Computed values

We ran LAK on cesium tin iodide (Pnma) (structure from r2SCAN with the rVV10 vdW correction) (remark: it relaxed far from the starting structure) and found that its calculated band gap is 0.9 eV.

When calcite-type iron carbonate is calculated with RPBE, the static dielectric constant is 12. Experimentally, it has a static permittivity of 7 (siderite, mineral, radio to microwave frequency).

When manganese phosphorus trisulfide (C2/m) (structure from r2SCAN with the rVV10 vdW correction) is calculated with G0W0@r²SCAN+U, the calculated least direct gap is 3.68 eV. As measured, it has a band gap of 3.0 eV.

When AlB2-type magnesium diboride (P6/mmm) is calculated with r²SCAN, the cohesive energy is 4.88 eV per atom. In experiments on it, the cohesive energy is 323.3 kcal/mol (derived from formation enthalpy at 298 K).

We ran BLYP on CsTa₃O₆(SeO₃)₂ (P3̄m1) and found that its formation energy is -2.2 eV per atom.

When CrOCl (Pmmn) is calculated with B3LYP (remark: it relaxed far from the starting structure), the net magnetic moment is 1.0 μB per atom.

We ran r²SCAN+rVV10 on calcium metavanadate (C2/m) and found that its static dielectric constant is 12. Experimentally, it has a static permittivity of 10.2 (monoclinic, ceramic, microwave frequency, 95.5% dense).

We ran r²SCAN+D4 on C15 TaV₂ (Fd3̄m) and found that its isotropic shear modulus is 32.7 GPa, its isotropic Young's modulus is 93.3 GPa, its isotropic Poisson's ratio is 0.426, its elastic constant C11 is 271 GPa, its elastic constant C12 is 181 GPa and its elastic constant C13 is 181 GPa. In the lab, it shows a shear modulus of 47.8 GPa (10 K, resonant ultrasound spectroscopy) and a Poisson's ratio of 0.375 (300 K, resonant ultrasound spectroscopy). In the lab, TaV2 (alloy, Im-3m) shows a Young's modulus of 143.8 GPa (295 K, resonant ultrasound spectroscopy).